We ran PBEsol on HfNb2C2 (Immm) and found that its cell volume per atom is 13.6 Å³/atom.
We ran r2SCAN on ordered Rb0.2Cs0.8F (C2/m) and found that its cell volume per atom is 26.2 Å³/atom.
In experiments on unstrained Y2C (R-3m), the volume is 22.71 Å³/atom (diffraction). When Y2C electride (R-3m) ((0001) biaxial strain, ε = +1.6%) is calculated with PET-OMAD-S (machine-learned potential), the cell volume per atom is 22.8 Å³/atom.
We ran r2SCAN on Ta2Al (P-62m) and found that its cell volume per atom is 17.3 Å³/atom.
When ordered Ge0.5Si2Sn0.5C2 (I-4) is calculated with mBEEF, the cell volume per atom is 13.0 Å³/atom.
When ScAuGaAl4 (P4/mmm) is calculated with revTPSS, the cell volume per atom is 17.6 Å³/atom.
When L12 Ni3Co is calculated with rVV10, the cell volume per atom is 11.1 Å³/atom.
We ran PBEsol on ordered Mg0.5Cd0.5O (R3m) (at 4 GPa) and found that its cell volume per atom is 13.4 Å³/atom.
When WPd2Ag (P4/mmm) ((001) biaxial strain, ε = +1.5%) is calculated with EAM (force field), the cell volume per atom is 16.5 Å³/atom.
When Mg2VO3 (Immm) is calculated with PET-OMat-S (machine-learned potential), the cell volume per atom is 10.1 Å³/atom.
We ran HSEsol on PtAg3 (Pm-3m) (+3% uniaxial strain along [111]) and found that its cell volume per atom is 16.4 Å³/atom.
In experiments on NiSi (Pnma), the volume is 12.10 Å³/atom (diffraction). We ran GFN1-xTB (tight binding) on MnP-type NiSi (Pnma) (remark: doubtful: it relaxed to a cell whose proportions differ from the given one's by over 8%) and found that its cell volume per atom is 13.9 Å³/atom.